Simulation summary

At the HSE06+D3(BJ) level, GaCuSTe (P3̄m1, no. 164) shows a calculated band gap of 0.0 eV.

According to HISS, Li₂K₂SeTe (P4mm, no. 99) (+2.4% [110] uniaxial strain) has a calculated band gap of 3.6 eV.

At the DFT (r2SCAN) level, Al₅CoLa (P4/mmm, no. 123) (remark: without LO-TO splitting) shows a top optical phonon of 385 cm⁻¹.

According to r2SCAN+rVV10, NiAgTe (P4/nmm) has a density of states within about 0.2 eV of the Fermi level of 0.521 states/eV per atom.

At the DFT (PBEsol) level, Ni₃Ta₄ (P6/mmm, no. 191) shows a density of states within about 0.2 eV of the Fermi level of 0.892 states/eV per atom, a shear modulus (Hill average) of 125.6 GPa, a Young's modulus (Hill average) of 318.6 GPa, an elastic constant C11 of 425.6 GPa, an elastic constant C12 of 135.5 GPa and an elastic constant C13 of 121.8 GPa.

At the HISS level, NiZrHfS₄ (Cm, no. 8) (under biaxial strain of +2% in the (001) plane, other dimensions fixed) shows a calculated smallest direct gap of 1.317 eV, an energy relative to the unstrained cell of 8.306 meV/atom and a mean in-plane stress, positive in tension of 3.284 GPa.

According to DFT (LDA), post-perovskite MgSiO₃ has a calculated smallest direct gap of 5.133 eV. In the lab, MgSiO3 (enstatite, Pbca) shows a band gap of 8.8 eV (300 K, normal-incidence specular reflectance).

At the MS1 level, Ir₃Mn (P4/mmm, no. 123) (remark: not the ground state) shows a net moment of 0.0 μB per atom.

According to PET-OMAD-S (machine-learned potential), InAgTeSe (P1, no. 1) has a transverse speed of sound in a polycrystal of 1.793 km/s and an elastic Debye temperature of 207.6 K.

According to N12, PbAgSeF (P4/nmm, no. 129) (under biaxial strain of -1.5% in the (001) plane, other dimensions fixed) (remark: without LO-TO splitting) has a top optical phonon of 253 cm⁻¹.

At the DFT (r2SCAN) level, ZnCd₆Se₇ (R3m, no. 160) shows a mean electron mass of 0.10 electron masses.

According to DFT (r2SCAN), ZrNa₂O₃ (Cmmm, no. 65) has a calculated smallest direct gap of 4.258 eV.

At the DFT (PBEsol) level, VWGe₂Si₂ (Cm, no. 8) (remark: without LO-TO splitting) shows a top optical phonon of 391 cm⁻¹.

At the DFT (PBEsol) level, Al₂Cu₂NiRhTa₂ (P4̄m2, no. 115) (remark: without LO-TO splitting) shows a top optical phonon of 309 cm⁻¹.

According to DFT (r2SCAN), Er₂CaS₃ (P3̄m1, no. 164) has a net moment of 0.8 μB per atom.

At the DFT (r2SCAN) level, rocksalt AlN (under biaxial strain of -3.6% in the (001) plane, other dimensions fixed) (remark: without LO-TO splitting) shows a top optical phonon of 614 cm⁻¹. Experimentally, AlN (F-43m) has a highest zone-centre phonon of 646 cm⁻¹ (film, infrared spectroscopic ellipsometry).

At the DFT (PBEsol) level, AgPt₄Cd₃ (I4/mmm, no. 139) shows a bulk modulus of 175 GPa.

According to r2SCAN+SOC, Ta₆O (C2/m, no. 12) (biaxially strained by +2.4% in the (001) plane) has a volume of 17 Å³ per atom.

At the SOGGA level, MoSi2-type AlAu₂ (biaxially strained by +1% in the (001) plane) (remark: without LO-TO splitting) shows a top optical phonon of 205 cm⁻¹.

According to hybrid DFT (HSE06), MnBaKCsBr₆ (P3m1, no. 156) has a highest zone-centre vibration of the computed cell of 180.8 cm⁻¹ and a largest spin moment on one atom of 4.671 μB.

At the DFT (PBEsol) level, InYS₂ (P6₃/mmc, no. 194) shows a lowest optical phonon at the zone centre (negative if imaginary) of 38.50 cm⁻¹, a mean electronic relative permittivity of 8.972 and a long-wavelength refractive index (mean over directions) of 2.995.

According to HISS+SOC, YLaCN₂O₂ (P3m1, no. 156) has a volume of 15 Å³ per atom.

At the SevenNet-l3i5 (machine-learned potential) level, Ta2Ru (P-3m1) shows an energy relative to the I4/mmm structure of 82.40 meV/atom.

At the DFT (LDA) level, PbInTi₆ (Pm3̄, no. 200) shows a volume of 17 Å³ per atom.

At the PBEsol+SOC level, MnScAgCl₆ (P312, no. 149) shows a largest spin moment on one atom of 4.419 μB and a largest orbital moment on one atom, in size of 0.003 μB.

At the TPSS level, Cu2TiP2 (P-3m1) (on the lattice of Cu2HfP2) shows a calculated band gap of 0.0 eV.

At the DFT (PBEsol) level, GaV₂Ta (P4/mmm, no. 123) (remark: without LO-TO splitting) shows a top optical phonon of 272 cm⁻¹.

At the WC level, Al₂In₄AsPSb₄ (C2, no. 5) shows a volume of 30 Å³ per atom.

According to MVS, BaRuCdH6 (Cm) has a mean electron mass of 1.00 electron masses.

According to DFT (PBEsol), InMnAgS₃ (P1, no. 1) (biaxially strained by +1% in the (001) plane) has a volume of 23 Å³ per atom.

According to r2SCAN+rVV10, Sn₃Te₄ (R3̄m, no. 166) has an energy of formation of -0.3 eV per atom.

According to DFT (r2SCAN), CdMnP (P4/nmm) has a density of states within about 0.2 eV of the Fermi level of 0.316 states/eV per atom, a spin polarisation near the Fermi level of 2.88 % and a largest spin moment on one atom of 3.740 μB.